Simulation summary

When RbSO2F (space group P2_1/m, #11) ((001)-plane biaxial strain: +2%) is calculated with GGA-PBEsol (remark: doubtful), the CBM effective mass is 1.92 m0.
We ran MACE-MPA-0 (machine-learned potential) on SiHfCN (space group P4/mmm, #123) and found that its arithmetic mean of the Voigt and Reuss shear moduli is 112.1 GPa, its Young's modulus (Voigt–Reuss–Hill average) is 288.4 GPa, its elastic stiffness coefficient c11 is 422.2 GPa, its elastic stiffness coefficient c12 is 82.75 GPa, its elastic stiffness coefficient c13 is 161.9 GPa and its elastic stiffness coefficient c33 is 366.9 GPa.
We ran HSE06@PBE on ordered GaTe0.25Se0.75 (space group P-3m1, #164) and found that its theoretical VBM–CBM gap is 1.34 eV.
We ran GGA-PBEsol on ordered Si0.5Ge0.5 (space group P3m1, #156) ((0001)-plane biaxial strain: +0.8%) (remark: without LO-TO splitting) and found that its highest phonon wavenumber at q = 0 (without LO–TO splitting) is 469 cm⁻¹. Experiment gives Si0.5Ge0.5 (diamond-type random alloy, Fd-3m) a highest zone-centre phonon of 490 cm⁻¹ (film, 300 K, Raman scattering).
We ran GGA-PBEsol on In3SbBi2 (space group Pmm2, #25) ((001)-plane biaxial strain: -1%) and found that its d_max from Sb to its first coordination shell is 3.027 Å.
We ran GGA-PBE on ordered LiCd0.5Zn0.5P (space group R3m, #160) (-4.5% [1-100] uniaxial strain) and found that its theoretical min. direct gap is 0.796 eV.
When Ba2ZrPbO6 (space group Fm-3m, #225) (-3% biaxial strain in (001), no Poisson relaxation) is calculated with PBE+rVV10L (remark: doubtful), the harmonic mean of the directional hole effective masses is 1.182 m0.
We ran GGA-PBE on a 2D form of ordered In0.75Ga0.25Te and found that its theoretical min. direct gap is 1.347 eV.
We ran PET-MAD-S 1.6 (machine-learned potential) on ordered Ta0.125Nb0.875N (space group Fmm2, #42) and found that its arithmetic mean of the Voigt and Reuss shear moduli is 201.5 GPa and its Young's modulus (Voigt–Reuss–Hill average) is 481.9 GPa.
When ordered Mg0.5Zn0.5O (space group Cm, #8) (Cm ordering, 54% unlike pairs) is calculated with HSE, the theoretical VBM–CBM gap is 3.53 eV. In experiments on Mg0.5Zn0.5O (alloy, P63mc), the band gap is 4.5 eV (film).
We ran GGA-PBEsol on Ga5BAs6 (space group P3m1, #156) and found that its ΔH_f is -0.15 eV/atom.
We ran r²SCAN on In3Sn (space group C2/m, #12) and found that its average band velocity magnitude at E_F is 10.64 10⁵ m/s.
When TaVN2 (space group Amm2, #38) is calculated with r²SCAN, the average DOS within approximately ±0.2 eV of the Fermi level is 0.076 states/eV per atom.
We ran MACE-MPA-0 (machine-learned potential) on InBN2 (space group P3m1, #156) (remark: doubtful: it includes the strain energy of another functional's geometry) and found that its ΔH_f is 0.51 eV/atom.
We ran SevenNet-0 (machine-learned potential) on GaSn (space group Pm-3m, #221) and found that its relative energy E_rel (reference: Imm2 structure) is 7.60 meV atom⁻¹.
When a sheet of Bi2InSbTe6 is calculated with MS2 (remark: doubtful), the harmonic mean of the directional hole effective masses is 0.320 m0.
We ran GGA-PBE on Ca2TiSnO6 (space group P4/mmm, #123) and found that its ΔH_f is -2.55 eV/atom.
When a 2D form of ordered W0.5Mo0.5SSe (in-plane strain: +2.25%, biaxial) is calculated with GFN1-xTB (tight binding), the lowest optical-branch frequency at the BZ center (negative for an imaginary mode) is 93.96 cm⁻¹.
When beta1-Cu3Al (space group Fm-3m) is calculated with GGA-PBEsol, the ΔH_f is -0.18 eV/atom. In experiments on Cu3Al (phase not stated), the formation enthalpy is -16.8 kcal/mol (298 K).
We ran r²SCAN on Zn7S6Se (space group Imm2, #44) ((001)-plane biaxial strain: -0.5%) and found that its unit cell dimension a is 3.817 Å, its cell length b is 26.75 Å, its cell length c is 5.455 Å, its theoretical density is 4.347 g/cc, its average nearest-neighbor distance is 2.336 Å and its shortest Zn–neighbor distance in the first coordination shell is 2.325 Å.
When ordered Hf0.25Zr0.75S2 (space group R-3m, #166) (P = 7.5 GPa) is calculated with PET-OMat-S (machine-learned potential), the volume per atom is 19.1 Å³/atom.
When 2H-SnS2 is calculated with LDA, the theoretical VBM–CBM gap is 1.01 eV. When it is measured, the band gap is 2.2 eV (2H, indirect).
We ran GGA-PBE on InGaAlAs3 (space group Cm, #8) and found that its theoretical VBM–CBM gap is 0.25 eV.
When ScCu2GaO4 (space group P-3m1, #164) is calculated with MACE-MPA-0+D3(BJ) (machine-learned potential), the arithmetic mean of the Voigt and Reuss shear moduli is 42.07 GPa, the Young's modulus (Voigt–Reuss–Hill average) is 114.0 GPa, the elastic stiffness coefficient c11 is 181.6 GPa, the elastic stiffness coefficient c12 is 71.65 GPa, the elastic stiffness coefficient c13 is 93.14 GPa and the elastic stiffness coefficient c33 is 368.0 GPa.